{"compound": "Ta2LiNaO6", "space_group": "R3", "system": "neutral Na(Li), 40-atom cell", "method": "HSE06@PBE", "remark": "doubtful", "computed largest energy gap near the Fermi level [eV]": 5.063}
{"compound": "BAl3Sb2As2", "space_group": "Amm2", "method": "DFT (r2SCAN)", "volume per atom [Å^3/atom]": 23.4}
{"compound": "pyrite-type nickel diarsenide", "space_group": "Pa-3", "system": "(0 0 1) slab, 11.6 Å film", "method": "DFT (PBE)", "electronic DOS in a window of about ±0.2 eV centered on the Fermi energy [states/eV per atom]": 0.286}
{"compound": "Ti2NCl", "space_group": "P-6m2", "method": "PET-OMAD-S (machine-learned potential)", "B0 [GPa]": 141}
{"compound": "zirconium oxide", "space_group": "P42/nmc", "measured": "volume 11.13 Å³/atom (diffraction)", "method": "DFT (r2SCAN)", "volume per atom [Å^3/atom]": 11.3}
{"compound": "Ni3PdSi4", "space_group": "Pm", "system": "Fe(Ni) (site 3 of 3), 1 in 12", "method": "DFT (PBE)", "remark": "doubtful: it includes the strain energy of another functional's geometry", "ΔE_sub [eV]": 0.08}
{"compound": "Sn2SSe", "space_group": "R-3m", "system": "(11-20) surface, 4.2 Å film", "method": "DFT (PBE)", "surface formation energy [J/m²]": 0.10}
{"compound": "ordered Sn0.0625Si0.4375Ge0.5", "space_group": "F-43m", "method": "GFN1-xTB (tight binding)", "Voigt–Reuss–Hill shear modulus [GPa]": 35.57, "Young's modulus E in the Hill approximation [GPa]": 92.12, "C11 [GPa]": 110.3, "C12 [GPa]": 57.13, "C44 [GPa]": 43.21, "isotropic Poisson ratio (VRH)": 0.295}
{"compound": "Sr2HfSnO6", "space_group": "I4/m", "system": "neutral Sr vacancy, 30-atom cell", "method": "DFT (PBEsol)", "mean outward displacement of first-shell atoms from the defect site [Å]": 0.135, "maximum host-atom displacement Δr_max [Å]": 0.271}
{"compound": "ZnCdSeTe", "space_group": "R3m", "system": "(11-20) slab, 4.3 Å film", "method": "PBE+D3", "E_vac − E_CBM [eV]": 3.35}
{"compound": "BiSb3Te6", "space_group": "Pm", "system": "two-dimensional structure, 2 layers", "method": "PBE+D3(BJ)", "E_vac − E_VBM [eV]": 4.74}
{"compound": "BAlP2", "space_group": "R3m", "system": "(11-20) slab, 3.5 Å film", "method": "DFT (PBE)", "remark": "doubtful: it includes the strain energy of another functional's geometry", "surface formation energy [J/m²]": 0.52}
{"compound": "VTaTi2Si4", "space_group": "Pmm2", "system": "Pb(V), 1 in 4", "method": "vdW-DF-cx", "remark": "doubtful: it includes the strain energy of another functional's geometry", "ΔE_sub [eV]": 2.94}
{"compound": "ordered Hf0.5Zr0.5O2", "space_group": "I-4m2", "system": "(1 0 0) slab, 4.0 Å film", "method": "DFT (PBEsol)", "E_vac − E_CBM [eV]": 2.88}
{"compound": "Cd6S5Se", "space_group": "P-3m1", "method": "r2SCAN+rVV10", "remark": "doubtful", "electronic DOS in a window of about ±0.4 eV centered on the Fermi energy [states/eV per atom]": 0.033}
{"compound": "RhLi4H4", "space_group": "I4/m", "system": "(0 0 1) slab, 4.1 Å film", "method": "PBE+rVV10L", "work function Φ [eV]": 3.11}
{"compound": "Ge3C", "space_group": "P3m1", "system": "neutral Ge(C) (site 1 of 2), 32-atom cell, Ge-rich", "method": "DFT-LDA", "remark": "doubtful: it includes the strain energy of another functional's geometry", "defect formation enthalpy ΔHf [eV]": 0.35}
{"compound": "O3-type sodium cobalt oxide", "system": "(11-20) slab, 10.1 Å film", "method": "MACE-MPA-0 (machine-learned potential)", "surface formation energy [J/m²]": 0.99}
{"compound": "Hf2Ti2VN5", "space_group": "I4mm", "system": "C substituting for N (next to 4 Hf and 2 Ti), 10% C", "method": "DFT (PBEsol)", "electronic DOS in a window of about ±0.4 eV centered on the Fermi energy [states/eV per atom]": 0.504}
{"compound": "TiVO4", "space_group": "Cmmm", "system": "(0 1 0) slab, 9.8 Å film", "method": "DFT (PBEsol)", "work function Φ [eV]": 5.24}
{"compound": "Sr2TiSnO6", "space_group": "I4/m", "method": "DFT-LDA", "remark": "doubtful: it includes the strain energy of another functional's geometry", "mixing enthalpy with respect to I4/mcm SrTiO3 and I4/mcm SrSnO3 [meV/atom]": 4.210}
{"compound": "ZrTi3Si4", "space_group": "Cmc21", "system": "neutral Zr vacancy, 32-atom cell, from the pure elements", "method": "PET-OMat-S (machine-learned potential)", "defect formation enthalpy ΔHf [eV]": 3.25}
{"compound": "MoHfW2Se8", "space_group": "P1", "method": "GFN1-xTB (tight binding)", "remark": "doubtful: it relaxed to a cell whose proportions differ from the given one's by over 8%", "volume per atom [Å^3/atom]": 20.2}
{"compound": "Hf3Se5Te", "space_group": "R3", "system": "two-dimensional structure, 2 layers", "method": "PBE+D3(BJ)", "remark": "doubtful", "E_vac − E_VBM [eV]": 5.15}
{"compound": "AuCu3-type ScIn3", "space_group": "Pm-3m", "system": "(111) surface, 10.3 Å film", "method": "WC", "remark": "doubtful", "electronic DOS in a window of about ±0.2 eV centered on the Fermi energy [states/eV per atom]": 0.538}
{"compound": "ordered PdGe0.5Si0.5", "space_group": "Pmc21", "method": "LDA (VWN)", "electronic DOS in a window of about ±0.4 eV centered on the Fermi energy [states/eV per atom]": 0.279}
{"compound": "TiCoSi", "space_group": "P31m", "system": "neutral Co vacancy, 27-atom cell, from the pure elements", "method": "SevenNet-l3i5 (machine-learned potential)", "defect formation enthalpy ΔHf [eV]": 1.77}
{"compound": "NiAs-type chromium monotelluride", "system": "(11-20) slab, 6.2 Å film", "method": "DFT (PBEsol)", "work function Φ [eV]": 4.30}
{"compound": "alpha-magnesium dichloride", "measured": "band gap 9.2 eV", "method": "hybrid DFT (HSE06)", "computed min. direct gap [eV]": 7.032}
{"compound": "Cd3TeSe2", "space_group": "Cmc21", "method": "GLLB-SC", "me* [m0]": 0.09}
{"compound": "MnBr2", "system": "Li substituting for Mn in a sheet, 25% Li", "method": "hybrid DFT (HSE06)", "work function Φ [eV]": 7.09}
{"compound": "tin(IV) sulfide", "space_group": "I-42d", "system": "(1 1 0) slab, 6.1 Å film", "measured": "SnS2 (P-3m1): electron affinity 4.16 eV (single crystal, 300 K, slight surface contamination, possible band bending, XPS and IPES)", "method": "DFT (PBEsol)", "E_vac − E_CBM [eV]": 5.36}